First-principles data

crystal & symmetry & system & measured & method & result \\
\hline
SbNbN₂Cl₂ & R3m & applied [11̄00]–[0001] shear of +4.5% & - & optB88-vdW & computed band gap 0.0 eV \\
NaH & Fm-3m & +2.4% uniaxial strain along [001], other dimensions held & - & DFT (LDA) & conduction-band effective mass 0.45 m_0 \\
tetragonal NaAlH₄ & - & - & volume 11.92 Å³/atom (diffraction) & PET-MAD-S 1.6 (machine-learned potential) & atomic volume 11 Å³/atom \\
Mg2ZnCl6 & C2/m & +2% biaxial strain in the (001) plane, other dimensions held & - & HSE06@PBE & computed band gap 5.9 eV \\
HfSiO4 & Pmmm & at 5 GPa & HfSiO4 (amorphous) at ambient pressure: band gap 6.0 eV & DFT (LDA) & computed band gap 1.9 eV \\
Ti₂MoVSi₄ & Pmm2 & - & - & DFT-PBE & electronic DOS in a window of about ±0.2 eV centered on the Fermi energy 0.597 states/eV per atom \\
Cs₄Si₃Se₃ & Fmm2 & - & - & DFT (r2SCAN) & density 3.698 g/cm³; nearest-neighbor distance averaged over all atoms 2.876 Å; lattice parameter a 8.812 Å; lattice parameter b 10.79 Å; cell length c 16.10 Å; d_avg (Se site to first-shell neighbours) 2.431 Å \\
CdBeSeTe & Pmm2 & - & - & PET-OMat-S+D3(BJ) (machine-learned potential) & formation energy per atom -0.4 eV per atom \\
In₂GaAs₃ & Imm2 & - & - & DFT (r2SCAN) & computed direct gap Eg,dir 0.431 eV \\
CoTiO₂Br₂ & - & freestanding sheet, uniaxially strained in-plane by +2%, normal to a shortest lattice vector, remaining dimensions unchanged & - & DFT-PBEsol & net magnetic moment μ 0.5 Bohr magnetons per atom \\
Li₂F & P3̄m1 & - & - & DFT-PBEsol & electronic DOS in a window of about ±0.2 eV centered on the Fermi energy 0.137 states/eV per atom \\
GaSbTe₃ & R3m & - & - & TPSS & electronic DOS in a window of about ±0.2 eV centered on the Fermi energy 0.319 states/eV per atom \\
NiAlF₅ & C2/m & +1.6% equibiaxial strain in (001) & - & PBEsol+U & atomic volume 12 Å³/atom \\
ZrTi3O8 & C2/m & at 12 GPa & - & GFN1-xTB (tight binding) & computed band gap 1.5 eV \\
EuPt₂Sn₃ & Cmcm & - & - & PBE+U & formation energy per atom -0.5 eV per atom \\
HfGeO₄ & P2/c & - & HfGeO4 (I41/a): bulk modulus 242 GPa (high-pressure angle-dispersive powder X-ray diffraction) & MACE-MPA-0 (machine-learned potential) & bulk elastic modulus 162 GPa \\